{"formula": "SnBiScTe4 (tin bismuth scandium telluride)", "sg": "#160", "xc": "DFT-PBEsol", "electron band mass [m_0]": 0.71}
{"formula": "zinc germanium nitride (ZnGeN2)", "sg": "#187", "xc": "r2SCAN+D3(BJ)", "volume [Å^3/atom]": 12.7, "measured": "ZnGeN2 (Pna21): volume 11.40 Å³/atom (diffraction)"}
{"formula": "Ba3AlPO7", "sg": "#186", "xc": "DFT-PBE", "electron band mass [m_0]": 0.51}
{"formula": "Ti3Pt3GeSi2", "sg": "#189", "case": "(0001) in-plane biaxial strain of -1%", "xc": "PET-OMat-S (machine-learned potential)", "strain energy per atom [meV per atom]": 2.134, "avg. in-plane stress (+ = tension) [GPa]": -2.278}
{"formula": "ThGa2 intermetallic", "sg": "#191", "case": "(0001) in-plane biaxial strain of +1.5%", "xc": "DFT-r2SCAN", "lowest optical phonon frequency at Γ (imaginary shown as negative) [1/cm]": 32.33}
{"formula": "Al4B4N7As", "sg": "#6", "xc": "optB86b-vdW", "electronic DOS in a window of about ±0.4 eV centered on the Fermi energy [states/eV per atom]": 0.059}
{"formula": "CoAg2Cu2 intermetallic", "sg": "#160", "xc": "MACE-MPA-0 (machine-learned potential)", "remark": "without LO-TO splitting", "highest phonon wavenumber at q = 0 (without LO–TO splitting) [1/cm]": 211}
{"formula": "Bi2ScAlO6 (bismuth scandium aluminum oxide)", "sg": "#123", "xc": "DFT-PBE", "calculated electronic band gap [eV]": 0.85}
{"formula": "lithium metathioborate (LiBS2)", "sg": "#160", "case": "P = 6 GPa", "xc": "AM05", "calculated lowest direct bandgap [eV]": 1.431}
{"formula": "Nd2Ti3Mn2Fe12 intermetallic", "sg": "#166", "xc": "DFT-PBE", "cell length a [Å]": 8.718, "c [Å]": 12.65}
{"formula": "ordered HgS0.125Se0.375Te0.5", "sg": "#12", "xc": "optB88-vdW", "electronic DOS in a window of about ±0.4 eV centered on the Fermi energy [states/eV per atom]": 0.490}
{"formula": "zirconium diselenide (ZrSe2)", "sg": "#137", "xc": "DFT-r2SCAN", "lowest optical phonon frequency at Γ (imaginary shown as negative) [1/cm]": -48.37}
{"formula": "rock salt silicon carbide", "xc": "DFT-PBEsol", "ΔHf [eV per atom]": 0.38, "measured": "SiC (β, cubic, F-43m): formation enthalpy -65.3 kJ/mol (298 K)"}
{"formula": "Sn2Pb3CGe4", "sg": "#44", "xc": "PET-OMAD-S (machine-learned potential)", "lowest optical phonon frequency at Γ (imaginary shown as negative) [1/cm]": 22.32}
{"formula": "ordered MoSe0.5Te1.5", "sg": "#156", "case": "uniaxial [0001] strain of +1%", "xc": "rVV10", "lowest optical phonon frequency at Γ (imaginary shown as negative) [1/cm]": 21.32}
{"formula": "TaNbVSi6 (tantalum niobium vanadium silicide)", "sg": "#3", "xc": "SevenNet-l3i5 (machine-learned potential)", "B0 [GPa]": 186}
{"formula": "Sn2CGe", "sg": "#156", "xc": "DFT-PBEsol", "volume [Å^3/atom]": 21.6}
{"formula": "Sb6SSe4Te4", "case": "sheet", "xc": "DFT-PBEsol", "remark": "doubtful", "hole effective mass (harmonic mean over directions) [m_0]": 0.232}
{"formula": "silica (SiO2)", "sg": "#181", "case": "uniaxial [1-100] strain of +4.5%", "xc": "DFT-PBE", "strain energy per atom [meV per atom]": 11.27, "uniaxial stress (tension positive) [GPa]": 6.050}
{"formula": "ordered InP0.5As0.5", "sg": "#115", "xc": "DFT-PBE", "remark": "without LO-TO splitting", "highest phonon wavenumber at q = 0 (without LO–TO splitting) [1/cm]": 281}
{"formula": "ordered Hf0.5Ti0.5Ge0.5Si1.5", "sg": "#5", "case": "uniaxial [100] strain of -0.5%", "xc": "DFT-PBEsol", "longest Ge–X distance (X = first-shell neighbor) [Å]": 3.313, "mean lateral strain ε_lat [%]": 0.087}
{"formula": "Ta2CrN3 (tantalum chromium nitride)", "sg": "#189", "case": "P = 12 GPa", "xc": "DFT-PBE", "magnetic moment [μ_B/atom]": 0.24}
{"formula": "rhombohedral antimony", "sg": "#166", "case": "(0001) in-plane biaxial strain of -1%", "xc": "PBE+SOC", "calculated electronic band gap [eV]": 0.00, "measured": "unstrained Sb (amorphous): band gap 0.1 eV"}
{"formula": "ordered In0.5Al0.5SnO3", "sg": "#146", "case": "(0001) in-plane biaxial strain of +0.5%", "xc": "DFT (LDA)", "hole effective mass (harmonic mean over directions) [m_0]": 2.204}
{"formula": "calcium chloride (CaCl2)", "case": "sheet, uniaxially strained in-plane by +1.5%, normal to a shortest lattice vector", "xc": "r2SCAN+D3(BJ)", "valence band maximum below the vacuum level [eV]": 8.54}
{"formula": "AlB2P2As", "sg": "P3m1", "case": "+2% biaxial strain in the (10-10) plane", "xc": "MACE-MPA-0 (machine-learned potential)", "strain energy per atom [meV per atom]": 4.810, "avg. in-plane stress (+ = tension) [GPa]": 2.521}
{"formula": "SiGe7", "sg": "P-43m", "case": "+1% biaxial strain in the (110) plane", "xc": "Tersoff (force field)", "lowest optical phonon frequency at Γ (imaginary shown as negative) [1/cm]": 155.5}
{"formula": "ordered Cd0.75Zn0.25Te0.5Se0.5", "sg": "#6", "case": "(001) in-plane biaxial strain of -0.75%", "xc": "DFT-PBEsol", "volume [Å^3/atom]": 29.1}
{"formula": "RuPd2NiSi4", "sg": "Pm", "xc": "revPBE", "electronic DOS in a window of about ±0.2 eV centered on the Fermi energy [states/eV per atom]": 0.261}
{"formula": "MgSnZn2O4", "sg": "P-42m", "case": "+1.6% uniaxial strain along [001], other dimensions held", "xc": "mBJ", "electron band mass [m_0]": 0.59}
{"formula": "GdAgGe (gadolinium silver germanide)", "sg": "#189", "xc": "DFT (LDA)", "magnetic moment [μ_B/atom]": 2.34}
{"formula": "PtPb3Se3Te", "sg": "#123", "xc": "LAK", "remark": "doubtful: it includes the strain energy of another functional's geometry", "ΔHf [eV per atom]": -0.25}